Simulation summary

LDA predicts that the (110) surface plane of CuCoAl₂ [P4/mmm] (6.0 Å film) has a theoretical band gap Eg of 0.00 eV. PBE predicts that SrCaF₄ [P4/mmm] has a theoretical band gap Eg of 6.77 eV. HSE06@PBE predicts that a 2D form of MgSn₃O₄ [Cm] (1 layer) has a theoretical band gap Eg of 1.08 eV. RPBE gives MgZnSnSiN₄ [I4̄] a theoretical band gap Eg of 1.66 eV. r2SCAN gives Ti₃CrN₄ [C2/m] a theoretical band gap Eg of 0.00 eV. PBE+D3 gives the (100) surface plane of KCu₃S₂ [C2/m] (13.2 Å film) a theoretical band gap Eg of 0.25 eV. As measured, bulk KCu3S2 (C2/m) has a band gap of 1.46 eV (powder, UV-vis absorption). LDA predicts that the (100) surface plane of stishovite (SiO₂) (6.4 Å film) has a theoretical band gap Eg of 4.90 eV. Experimentally, bulk SiO2 (P42/mnm) has an optical gap of 8.75 eV (single crystal, 290 K, optical absorption threshold). rSCAN gives Ga2Cu [Fm-3m] a theoretical band gap Eg of 0.00 eV. LDA predicts that AcH₂ [Fm3̄m] has a theoretical band gap Eg of 0.00 eV. revPBE predicts that Ta₂TiC₃ [P3̄m1] has a theoretical band gap Eg of 0.00 eV. PBE0@PBE predicts that the (110) surface plane of 3C-SiC (6.2 Å film, hydrogen-capped) has a theoretical band gap Eg of 4.08 eV. In the lab, bulk SiC (3C, F-43m) shows a band gap of 2.36 eV (300 K). HSE06@PBE gives a 2D form of Ga₂TeS [R3m] (2 layers) a theoretical band gap Eg of 1.09 eV. HSE06@PBE gives InGa3P4 [Cm] a theoretical band gap Eg of 1.67 eV. PBEsol predicts that a 2D form of HfZrS₄ [P2/m] (3 layers) has a theoretical band gap Eg of 0.89 eV. vdW-DF gives the (0001) surface of beta-Si3N4 [P63/m] (7.3 Å film) a theoretical band gap Eg of 1.84 eV. Experimentally, bulk Si3N4 (amorphous) has a band gap of 5.0 eV (298 K). r2SCAN predicts that the (100) surface plane of monoclinic CoGe (11.4 Å film) has a theoretical band gap Eg of 0.00 eV. In the lab, bulk CoGe (P213) shows a band gap of 0 eV (metallic, no gap). HSE06@PBE predicts that the (110) surface plane of BeZnO₂ [I4̄2d] (4.6 Å film) has a theoretical band gap Eg of 4.41 eV. BLYP gives CsSbO₃ [Pm3̄m] a theoretical band gap Eg of 0.00 eV. optB86b-vdW predicts that the (010) surface plane of PdSe₂ [Pa3̄] (12.5 Å film) has a theoretical band gap Eg of 0.00 eV. Experiment gives bulk PdSe2 (Pbca) a band gap of 0.4 eV (thermal gap). PBE0@PBE predicts that K4HgAsP [R3m] has a theoretical band gap Eg of 2.16 eV. PBEsol predicts that the (010) surface plane of TiNbCN [C2/m] (7.7 Å film) has a theoretical band gap Eg of 0.00 eV. HSE06@PBE predicts that the (112̄0) surface plane of Ag₂ClBr [R3̄m] (8.1 Å film) has a theoretical band gap Eg of 2.48 eV. MS2 gives InGa₅P₃Sb₂As [Pm] a theoretical band gap Eg of 0.62 eV. WC gives the (100) surface plane of IrNiGeSi [Pmn2₁] (5.3 Å film) a theoretical band gap Eg of 0.00 eV.